YSi2 [P6/mmm] was studied in HSE06, where its E_form equals -0.53 eV/atom. Within HSE06, CsCl-type AlFe is found to have an E_form of -0.17 eV/atom. Experiment gives it a formation enthalpy of -50 kJ/mol (thermochemical measurement). alpha-Ta₅Si₃ [I4/mcm] (geometry: r2SCAN) was studied in RPA, where its E_form equals -0.60 eV/atom. Experiment gives it a formation enthalpy of -76 kcal/mol (298 K). Within rVV10, fluorite-type HgF₂ is found to have an E_form of -1.52 eV/atom. Measurements on it find a formation enthalpy of -100 kcal/mol (298 K).